Compound	Symmetry	Case	Functional	Result	lab value
monoclinic YNbO4	P2/c	W incorporated on the Nb sublattice (WNb), 1 in 4	HSE06@PBE	calculated largest gap near EF 3.584 eV; calculated energy gap between occupied and unoccupied states 1.286 eV; net μ_spin per cell 1 μ_B; largest atomic spin magnetic moment 0.614 μ_B	undoped YNbO4 (C2/c): band gap = 4.4 eV (transmittance)
monoclinic Al2TaNbO8	Cm	-	HSE06@PBE	calculated largest gap near EF 5.687 eV; calculated energy gap between occupied and unoccupied states 5.687 eV	-
monoclinic Al7InP6As2	C2	-	HSE06	calculated largest gap near EF 2.255 eV; calculated energy gap between occupied and unoccupied states 2.255 eV	-
tetragonal Hf2N2O	I4/mmm	neutral native N interstitial (N_i), 25-atom cell	HSE06@PBE	calculated largest gap near EF 2.000 eV; calculated energy gap between occupied and unoccupied states 2.000 eV; net μ_spin per cell 1 μ_B; largest atomic spin magnetic moment 0.212 μ_B	-
trigonal ordered Mg0.5Cd0.5S	P3m1	-	HSE06@PBE	calculated largest gap near EF 3.177 eV; calculated energy gap between occupied and unoccupied states 3.177 eV	-
Al4As3Bi	P3m1	-	HSE06	calculated largest gap near EF 0.508 eV; calculated energy gap between occupied and unoccupied states 0.508 eV	-
orthorhombic AlB2P3	Cmc2_1	neutral P on the B site (PB), 72-atom cell	PBE+D3(BJ)	calculated largest gap near EF 0.612 eV; calculated energy gap between occupied and unoccupied states 0.000 eV	-
cubic Na2MoO4	-	neutral O vacancy (VO), 28-atom cell	HSE06	calculated largest gap near EF 2.943 eV; calculated energy gap between occupied and unoccupied states 2.692 eV	undoped Na2MoO4 (Fd-3m): optical gap = 4.57 eV (absorption edge from [F(R)hv]^2 plot, UV-Vis diffuse reflectance)